Simulation summary

According to PBEsol, Li4HF3 [Pm-3m] (+0.75% shear strain between [110] and [001]) (remark: without LO-TO splitting) has a highest optical phonon frequency at Γ of 945 cm-1.

At the PET-MAD-S 1.6+D3(BJ) (machine-learned potential) level, In5As3Sb2 [R3m, rhombohedral] (remark: without LO-TO splitting) shows a highest optical phonon frequency at Γ of 222 cm-1.

At the MACE-MPA-0 (machine-learned potential) level, Zn3InGaSe6 [R3m] (remark: without LO-TO splitting) shows a highest optical phonon frequency at Γ of 244 cm-1.

According to PBEsol, Ag3TaS2Te2 [C2, monoclinic] (remark: without LO-TO splitting) has a highest optical phonon frequency at Γ of 394 cm-1.

According to EAM (force field), W5Ti3 [P-4m2, tetragonal] (remark: without LO-TO splitting) has a highest optical phonon frequency at Γ of 398 cm-1.

At the PBEsol level, MnAu5 [Cmmm, orthorhombic] (at the lattice parameters of MnPd5) (remark: without LO-TO splitting) shows a highest optical phonon frequency at Γ of 242 cm-1.

According to HSE12s, MoPt2Au [P4/mmm, tetragonal] (remark: without LO-TO splitting) has a highest optical phonon frequency at Γ of 232 cm-1.

At the rev-vdW-DF2 level, BSe [Fmm2, orthorhombic] (remark: without LO-TO splitting) shows a highest optical phonon frequency at Γ of 989 cm-1.

According to optB88-vdW, ScS [P63/mmc, hexagonal] (remark: without LO-TO splitting) has a highest optical phonon frequency at Γ of 305 cm-1.

According to GFN1-xTB (tight binding), SnGe7 [I-42m, tetragonal] (remark: without LO-TO splitting) has a highest optical phonon frequency at Γ of 235 cm-1. As measured, Ge0.875Sn0.125 (alloy, diamond cubic, biaxially strained, Fd-3m) has a highest zone-centre phonon of 291.1 cm⁻¹ (film, 300 K, Raman spectroscopy).

According to SevenNet-l3i5 (machine-learned potential), CaLiLuIn [F-43m, cubic] (remark: without LO-TO splitting) has a highest optical phonon frequency at Γ of 194 cm-1.

At the r²SCAN level, BaSrZn4In2Ga2 [Amm2, orthorhombic] (remark: without LO-TO splitting) shows a highest optical phonon frequency at Γ of 184 cm-1.

According to r²SCAN, K2TeS3 [Cc, monoclinic] (remark: without LO-TO splitting) has a highest optical phonon frequency at Γ of 365 cm-1. In the lab, K2TeS3 (P21/c) shows a highest zone-centre phonon of 371 cm⁻¹ (far-infrared spectroscopy).

At the r²SCAN level, Ba2Sc2O5 [P4/mmm, tetragonal] (remark: without LO-TO splitting) shows a highest optical phonon frequency at Γ of 740 cm-1.

At the HSE06 level, LaIrGa3 [I4mm] (remark: without LO-TO splitting) shows a highest optical phonon frequency at Γ of 230 cm-1.

According to PET-OMat-S (machine-learned potential), BaCu2O2 [I41/amd] (+4.5% shear strain between [100] and [001]) (remark: without LO-TO splitting) has a highest optical phonon frequency at Γ of 597 cm-1.

At the PBEsol level, MgHf3N4 [Pm-3m, cubic] (sheared by +1.2% between the [001] and [110] axes) (remark: without LO-TO splitting) shows a highest optical phonon frequency at Γ of 545 cm-1.

At the PBEsol level, IrB [P63/mmc] (remark: without LO-TO splitting) shows a highest optical phonon frequency at Γ of 665 cm-1.

According to HISS, MoGeSi [I4mm, tetragonal] (remark: without LO-TO splitting) has a highest optical phonon frequency at Γ of 391 cm-1.

At the PBEsol level, MgIrZn2 [I-4m2, tetragonal] (remark: without LO-TO splitting) shows a highest optical phonon frequency at Γ of 320 cm-1.

According to r²SCAN+D4, RbO2Cl [Cmcm] (remark: without LO-TO splitting) has a highest optical phonon frequency at Γ of 831 cm-1.

At the HSEsol level, MgCdSn2P2As2 [P1, triclinic] (uniaxial strain ∥ [100]: +3%, transverse dimensions constant) (remark: without LO-TO splitting) shows a highest optical phonon frequency at Γ of 345 cm-1.

At the PET-OMAD-S (machine-learned potential) level, Sr2RuGa [R3m, rhombohedral] (P = 1.5 GPa) (remark: without LO-TO splitting) shows a highest optical phonon frequency at Γ of 265 cm-1.

According to PET-MAD-S 1.6 (machine-learned potential), AgCu2 [I4/mcm, tetragonal] (remark: without LO-TO splitting) has a highest optical phonon frequency at Γ of 268 cm-1.

According to HSE06, Ir5Pt3 [P4/mmm, tetragonal] (remark: without LO-TO splitting) has a highest optical phonon frequency at Γ of 204 cm-1.

According to PET-OMAD-S (machine-learned potential), SrZn2In [F-43m] (on the lattice of SrMg2In) (remark: without LO-TO splitting) has a highest optical phonon frequency at Γ of 129 cm-1.

At the r²SCAN level, Ti3VIn2 [P4/mmm, tetragonal] (P = 10 GPa) (remark: without LO-TO splitting) shows a highest optical phonon frequency at Γ of 306 cm-1.

According to r²SCAN, Al2BP3 [P3m1, trigonal] (uniaxial strain ε = +1% along [0001]) (remark: without LO-TO splitting) has a highest optical phonon frequency at Γ of 701 cm-1.

At the r²SCAN level, NbZrGe2As2 [P4mm, tetragonal] (at the lattice parameters of HfZrGe2As2) (remark: without LO-TO splitting) shows a highest optical phonon frequency at Γ of 239 cm-1.

At the PBEsol level, LiLu2NbO6 [R3, rhombohedral] (at the lattice parameters of LiLa2NbO6) (remark: without LO-TO splitting) shows a highest optical phonon frequency at Γ of 683 cm-1.

At the LDA level, CrAl [Pm-3m, cubic] (remark: not the ground state; without LO-TO splitting) shows a highest optical phonon frequency at Γ of 340 cm-1.

At the r²SCAN level, ZnCdSSe [Cm] (+1% biaxial strain in the (001) plane, other dimensions held) (remark: without LO-TO splitting) shows a highest optical phonon frequency at Γ of 290 cm-1.